First-principles data

r2SCAN gives HfWTi2Si4 [No. 6] a V/N of 15.0 Å³/atom.
In the lab, AlAs (F-43m) shows a volume of 22.67 Å³/atom (diffraction). GFN1-xTB (tight binding) predicts that SC16 AlAs has a V/N of 19.4 Å³/atom.
PBE predicts that InGa2Bi3 [No. 156] (+1.5% biaxial strain in the (10-10) plane) has a V/N of 36.3 Å³/atom.
PBEsol predicts that ordered Si0.75Ge0.25 [No. 156] (at 1.5 GPa) has a V/N of 20.4 Å³/atom.
Measurements on unstrained Rb2MoO4 (C2/m) find a volume of 20.24 Å³/atom (diffraction). PET-OMAD-S (machine-learned potential) predicts that Rb2MoO4 [No. 12] (+1.5% uniaxial strain along [100]) has a V/N of 20.1 Å³/atom.
PET-OMat-S (machine-learned potential) gives Sn2SiGe3 [No. 44] (+0.5% biaxial strain in the (001) plane) a V/N of 27.4 Å³/atom.
Experimentally, unstrained AlN (P63mc) has a volume of 10.43 Å³/atom (diffraction). PBEsol predicts that wurtzite AlN [P63mc] (+3.6% biaxial strain in the (0001) plane) has a V/N of 10.9 Å³/atom.
PBEsol predicts that Ni3Al4 [C2/m] (-2.4% biaxial strain in the (100) plane) has a V/N of 13.8 Å³/atom.